When a Si atom (in H6NSi3; bonded to 2 H and N, and to 2 Mo of the surface; one of 3 alike) of reacted trisilylamine (split into H7NSi3 (on Mo) and 2 × H (on Mo)) on bare Mo(110) (coverage 0.89 per nm²) is calculated with r2SCAN ΔSCF on r2SCAN+rVV10 geometries (remark: not checked against measurements; other products may be lower), the Si 2p3/2 binding energy shift relative to Si bonded to 3 H and N in gas-phase SiH3(NSi2H6), with the work function of the adsorbate-free surface added is -2.45 eV, the initial-state part of the Si 2p3/2 shift (relative to Si bonded to 3 H and N in gaseous SiH3(NSi2H6), after adding the adsorbate-free surface's work function) is 0.79 eV and the final-state (screening) part of the Si 2p3/2 shift (relative to Si bonded to 3 H and N in gaseous SiH3(NSi2H6), after adding the adsorbate-free surface's work function) is -3.24 eV. When a free-standing [100] NW (diameter 1.09 nm) of NiSi (nickel monosilicide) (space group No. 62) (longitudinal transport at 300 K, one 40-atom Ni20Si20 unit per period) is calculated with r2SCAN meta-GGA (remark: not checked against measurements; partly reconstructed from the ideal cut), the conductance in the ballistic limit is 3.99 G₀, the ballistic conductance per unit cross-sectional area is 0.332 ×10¹⁵ S/m², the specific ballistic conductance (G/A) divided by its bulk value is 0.513 and the bulk-normalized conductivity (CRTA, same τ as bulk) is 0.208. When the reaction CH3CH2CH3* → CH3CH2CH2* + H* on Ru/Si-terminated CsCl-type RuSi(110) is calculated with rev-vdW-DF2, the d(C–H) at the transition state for the bond being cleaved is 1.76 angstrom, the imaginary frequency of the transition state (magnitude, rigid slab) is 565 cm^-1, the q_Bader(ads) at the TS is -0.21 e and the ΔZPE‡ (forward) is -0.13 eV. When W(NtBu)2(NMe2)2 adsorbed on amorphous HfO2 with 6.7 OH per nm² (coverage 0.42 per nm², intact) is calculated with r2SCAN+rVV10 (remark: not checked against measurements; one small patch, and a learned potential made the glass; at best metastable, as a reacted form is lower in r2SCAN+rVV10), the electronic adsorption energy ΔE_ads, exothermic negative is -1.62 eV. We ran transition-state theory on optB88-vdW//r2SCAN+rVV10 on MoCl5 adsorbed on a full inhibitor layer of 3-hexyne (bound by hexyne → C6H9* + ½ H2; 3.4 per nm²), less one molecule per cell, on clean tungsten (110) surface (10 Pa gas pressure, 1.48 nm² cell) (remark: not checked against measurements; with estimated vibrations) and found that its log10(equilibrium coverage) of the molecularly adsorbed species at 400 °C, as a fraction of sites and with reactions neglected is 0.0. We ran LAK on r2SCAN geometries on a Zn atom (bonded to 4 O; 3.11 Å from the defect) at interstitial H (charge +1; as a hydroxyl; nearest metals Zn at 2.2 Å, Zn at 2.5 Å, In at 2.6 Å, In at 2.8 Å and In at 2.8 Å) in amorphous In-Ga-Zn oxide (In:Ga:Zn = 1:1:2) (remark: such values missed their lab check; a learned potential made the glass) and found that its electric quadrupole interaction constant C_Q(⁶⁷Zn) is 39.3 MHz. We ran HSE06 hybrid DFT on monoclinic (P21/c) Hf0.25Zr0.75O2 with Ge on 3.12% of the cation sites (stress-free, one quasi-random Zr24Hf7GeO64 cell) (remark: not checked against measurements) and found that its mean optical dielectric constant is 4.45. When a Ga atom (bonded to 5 O; to 6 O without the defect; 2.90 Å from the defect) at interstitial H (charge -1; as a hydroxyl; nearest metals Ga at 2.6 Å, Ga at 2.6 Å, Ga at 2.8 Å, Ga at 2.8 Å and Ga at 2.9 Å) in amorphous Ga2O3 is calculated with LAK on r2SCAN geometries (remark: such values missed their lab check; a learned potential made the glass; metals trap two of the electrons, and in HSE06 such forms are almost never as stable as charge +1), the ⁷¹Ga quadrupole coupling constant (C_Q) is -26.4 MHz. We ran B2GP-PLYP-D3(BJ)//ωB97X-D3(BJ) on the gas-phase ion-pair formation e⁻ + AlH(NHMe) → AlH⁻ + NHMe⁺ (rearranged) + e⁻ (remark: not checked against measurements) and found that its thermodynamic threshold (T = 0 K) is 8.65 eV. We ran r2SCAN ΔSCF on r2SCAN+rVV10 geometries on an N atom (in C2H6N; bonded to 2 C, and to 2 Cu of the surface) of the adsorbed product of the step SiMe3(NMe2) → SiMe3* + NMe2* on bare Cu(111) (coverage 1.14 per nm²) (remark: not checked against measurements; the product may have lower forms) and found that its N 1s core-level shift vs. N bound to 2 C and Si in gas-phase DMATMS after adding the work function of the adsorbate-free surface is -1.26 eV, its initial-state contribution to the N 1s core-level shift relative to N bonded to 2 C and Si in gas-phase SiMe3(NMe2), with the work function of the adsorbate-free surface added is 1.94 eV and its final-state component of the N 1s CLS vs N bonded to 2 C and Si in Me3SiNMe2(g), with the adsorbate-free surface work function Φ added is -3.20 eV. When EtCOOH adsorbed on hydroxylated α-Al2O3(0001), with 15.3 bridging OH per nm² (0.73 intact molecules per nm²) is calculated with r2SCAN+rVV10, the shortest O-H···O hydrogen bond length, from the adsorbate's H to the acceptor is 1.46 angstrom, the maximum adsorption-induced O–H bond length change is 0.080 angstrom and the maximum adsorption-induced C–O bond length change is -0.043 angstrom. We ran r2SCAN with semicore states on an O atom (bonded to 1 In, 1 Ga and 1 Zn at 1.77 to 2.11 Å) in low-density a-InGaZnO4 (ρ = 5.24 g/cm³) (pristine, quenched model 7) (remark: such values missed their lab check; a learned potential made the glass) and found that its C_Q (e²qQ/h) of ¹⁷O is 4.98 MHz. We ran HSE06 hybrid DFT on one N atom replacing one O atom in amorphous In-Zn oxide (In:Zn atomic ratio 1:5) (per-site values, averaged) (remark: a learned potential made the glass; not checked against measurements, and a related check on crystals missed; the sites that gave a value needn't be typical) and found that its reaction energy for filling the oxygen vacancy with ½N2 (charge state 0 → -1, Fermi level at the CBM, negative if favorable) is 0.64 eV and its reaction energy for filling the oxygen vacancy with ½N2 (charge state +2 → -1, Fermi level at the CBM, negative if favorable) is 0.96 eV. We ran r2SCAN+rVV10//rev-vdW-DF2 on Mo(C6H6)* dissociation to Mo* + C6H6* over the Si-terminated tetragonal MoSi2(112) slab (remark: the same calculation in rev-vdW-DF2 missed its lab check; only an estimate, as no saddle converged) and found that its forward activation barrier from the adsorbed reactant is 2.29 eV. We ran LAK on r2SCAN geometries on an O atom (bonded to 3 Ga; 3.94 Å from the defect) at an O vacancy holding two H (charge +2; as one H on metal and a hydroxyl; the missing O was bonded to 1 Ga and 3 Zn; nearest metals Ga at 1.7 Å, Zn at 2.1 Å, Zn at 2.2 Å, Zn at 2.7 Å and Ga at 3.0 Å) in amorphous In-Ga-Zn oxide (In:Ga:Zn = 1:3:2) (remark: such values missed their lab check; a learned potential made the glass; includes a lasting rearrangement of the glass) and found that its C_Q (e²qQ/h) of ¹⁷O is 3.55 MHz. When carbon at the asymmetric (8 -9 1 5)/(4 -3 -1 -15) grain boundary with 86° misorientation in hexagonal close-packed ruthenium (lowest arrangement found, 1.93 solute atoms per nm²) is calculated with PBEsol + Landauer transport (remark: the same calculation in r2SCAN missed its lab check on pure metals' clean boundaries), the change in specific resistance relative to the clean grain boundary is 0.011 fΩ m², the specific resistance is 0.827 fΩ m², the electron reflection coefficient R (mean), (8 -9 1 5) side incidence is 54.5 %, the electron reflection coefficient R (mean), (4 -3 -1 -15) side incidence is 60.4 % and the Landauer G/A is 0.6946 ×10¹⁵ S/m². We ran r2SCAN meta-GGA on Ag1 Li2 Pb1 (space group No. 216) and found that its unit-cell edge length a is 6.692 angstrom. Measurements on it find a = 6.678 Å (Li2EX series). We ran one-shot HSE06 on r2SCAN+rVV10 orbitals and geometries on a free-standing (011) film of 8 cation layers cut from polar orthorhombic (Pca21) Hf0.5Zr0.5O2 (polar axis c, Hf and Zr in alternate planes, with 3 NH3 taken up on each face per 37 Å² cell) (remark: not checked against measurements) and found that its ΔE_bulk of the parent phase relative to the m-phase (P21/c) is 66.1 meV per cation. We ran transition-state theory on ωB97M-V//PBE0-D3(BJ) on the gas-phase reaction Ta(NtBu)(NEt2)3 + H2O → Ta(NtBu)(NEt2)2(OH) + HNEt2 (remark: not checked against measurements; the reactants first form a complex; the barrier from the reactants' complex may be much higher) and found that its log10 of the effective first-order rate constant in s⁻¹ for 100 Pa of coreactant at 200 °C is 1.8, its log10 of the effective first-order rate constant in s⁻¹ for 100 Pa of coreactant at 300 °C is 1.8 and its log10 of the effective first-order rate constant in s⁻¹ for 100 Pa of coreactant at 400 °C is 1.8. We ran ωB97M-V/SMD//B3LYP-D4 on HF + Si(OH)3(OSiF3) → SiF4 + Si(OH)4 (in water) (1 M in pure H2O, no dissociation, no explicit solvent waters) (remark: checked against only a few measurements; the continuum hydrates HF too weakly) and found that its ΔrG(25 °C) is -12.5 kJ/mol and its ΔrE (electronic) is -4.9 kJ/mol. We ran CCSD(T) with measured sublimation enthalpies on the decomposition of Ni(CO)4(g) into Ni(s) and 4 CO(g) and found that its reaction enthalpy ΔH at T = 298 K is 1.86 eV. We ran PBEsol on r2SCAN geometries on an added Rh atom in a-SiCN:H (H content 39 at.%) (EF at midgap) (remark: not checked against measurements; the glass is a bond-switching model; no lower charge was tried) and found that its most stable charge state is -1 e. When gaseous AuI2 (name: gold diiodide) is calculated with PBE0-D3(BJ)//ωB97X-D3(BJ) (remark: not checked against measurements; includes a large, rough spin-orbit shift), the AEA is 3.88 eV. When the gas-phase encounter complex of MoOCl4 and Si(OH)(OSiH3)3 leading to MoO(OH)Cl3 and SiCl(OSiH3)3 (singlet; second reactant: a molecular model of a lone silanol; surface modeled: silica) is calculated with PBE0-D3(BJ)//ωB97X-D3(BJ) (remark: not checked against measurements), the 298 K enthalpy referenced to the isolated reactants is -66.5 kJ/mol.